DFT results

fcc La (No. 225) was studied in PBE, where its DOS near EF (about ±0.2 eV) equals 1.945 states/eV per atom, its ⟨vF⟩ equals 4.088 10⁵ m/s, its orientationally averaged unscreened plasma frequency equals 5.289 eV and its ⟨ρλ⟩ (orientational average) equals 7.955 10⁻¹⁶ Ω m².
Within PET-OMAD-S (machine-learned potential), Ta3HfC4 (No. 139) is found to have an elastic stiffness constant C44 of 113.2 GPa, a VRH Poisson's ratio of 0.267, a longitudinal sound velocity vl (polycrystalline) of 5.936 km s⁻¹, a transverse sound velocity vt of the polycrystalline aggregate of 3.346 km s⁻¹ and a Debye temperature from elastic constants of 495.2 K.
WAlB (No. 63) was studied in PET-OMAD-S (machine-learned potential), where its V/N equals 11.5 Å³ per atom.
Within optB88-vdW, L12 ZrAl3 (No. 221) is found to have a V/N of 17.3 Å³ per atom. Experiment gives ZrAl3 (I4/mmm) a volume of 17.34 Å³/atom (diffraction).
Within PBE, LaCu2Si2 (No. 139) is found to have a DOS near EF (about ±0.2 eV) of 0.284 states/eV per atom.
TiSiC2 (No. 115) (biaxially strained by -2% in the (110) plane) was studied in PBEsol, where its longitudinal sound velocity vl (polycrystalline) equals 9.066 km s⁻¹, its transverse sound velocity vt of the polycrystalline aggregate equals 4.413 km s⁻¹ and its Debye temperature from elastic constants equals 656.1 K.
Within PET-OMAD-S (machine-learned potential), ordered AlP0.25As0.75 (No. 121) is found to have a polycrystalline shear modulus in the Voigt-Reuss-Hill approximation of 37.35 GPa, a modulus of elasticity (Hill average) of 95.31 GPa, an elastic stiffness constant C11 of 103.9 GPa, an elastic stiffness constant C12 of 54.30 GPa, an elastic stiffness constant C13 of 54.45 GPa and an elastic stiffness constant C33 of 103.8 GPa.
Within PBEsol, 3C-SiC (F-43m) (+2% uniaxial strain along [110]) is found to have a lowest zone-centre optic mode frequency (negative when imaginary) of 764.9 cm^-1.
Within AM05, antifluorite Li2S (No. 225) is found to have a calculated minimum direct energy gap of 4.254 eV.
Within PBEsol, ordered ZnS0.5Te0.5 (No. 160) (-1.5% uniaxial deformation along [0001], cell otherwise fixed) is found to have a mh* (harmonic average over directions) of 0.200 m_0, a total energy per atom referenced to zero strain of 2.511 meV atom⁻¹ and a σ_uniaxial (tensile > 0) of -1.804 GPa.
Within EAM (force field), γ-TiCu (No. 129) (biaxially strained by +3% in the (001) plane, cell otherwise fixed) is found to have a total energy per atom referenced to zero strain of 16.42 meV atom⁻¹ and an average in-plane stress (σxx + σyy)/2 (tensile > 0) of 5.382 GPa.
Within PBE+D3, zinc blende MgSe (No. 216) is found to have a V/N of 25.9 Å³ per atom.